First-principles data

With HSE06, corrected for spin-orbit coupling, we obtain for perovskite potassium tantalate a calculated min. direct gap of 4.02 eV. Measurements on KTaO3 (Pm-3m) find a smallest direct gap of 4.15 eV (295 K, spectroscopic ellipsometry).
With PBE0, we obtain for rock-salt SmTe (Fm-3m) (4f electrons in the valence) a calculated min. direct gap of 1.49 eV. In the lab, it shows a band gap of 0.63 eV (cubic, 4f-5d transition).
Calculations on cubic BaZrO3 (Pm-3m) (on the r2SCAN structure) with G0W0 from r2SCAN yield a calculated min. direct gap of 5.46 eV. Experimentally, it has a smallest direct gap of 5.3 eV (cubic perovskite, Gamma-Gamma).
Calculations on Gd(NO$_3$)(OH)$_2$ (P2$_1$) with PBE0 yield a calculated min. direct gap of 6.58 eV.
Calculations on NaIn(TeO3)2 (Pbca) (on the r2SCAN structure) with r2SCANh yield a calculated min. direct gap of 4.26 eV.
Calculations on P2Se5 (P21/c) with B3LYP (remark: it relaxed far from the starting structure) yield a calculated min. direct gap of 2.99 eV.
Calculations on tarapacaite (potassium chromate) with BEEF-vdW yield a calculated min. direct gap of 2.97 eV.
Calculations on As2O5 (P212121) with r2SCAN+D4 yield a calculated min. direct gap of 2.65 eV.
Calculations on Na$_2$ZnGe$_2$S$_6$ (Cc) with r2SCAN0 yield a calculated min. direct gap of 4.57 eV. Experimentally, it has a band gap of 3.25 eV.
With r2SCAN+U, we obtain for triphylite (lithium iron phosphate) a calculated min. direct gap of 3.46 eV.
Calculations on CuSO4·5H2O (P-1) with HSE06 yield a calculated min. direct gap of 4.38 eV.
Calculations on antifluorite Li2Se (Fm-3m) with r2SCAN+D3 yield a calculated min. direct gap of 4.25 eV.
With B3LYP, we obtain for Ba$_3$MgSb$_2$O$_9$ (P6$_3$/mmc) a calculated min. direct gap of 4.87 eV.
With MS2, we obtain for K$_3$B$_6$O$_{10}$Br (R3m) a calculated min. direct gap of 5.88 eV.
Calculations on RbAuI3 (C2/m) with revTPSS yield a calculated min. direct gap of 0.81 eV.
With BLYP, we obtain for SrHI$_3$O$_9$ (P2$_1$/c) (remark: it relaxed far from the starting structure) a calculated min. direct gap of 3.21 eV.